Calculated properties

Crystal	observed	Functional	Computed band gap [eV]
Nowotny–Juza ZnLiN	band gap = 1.91 eV (at an unstated temperature)	DD-r2SCANH with spin-orbit coupling	2.18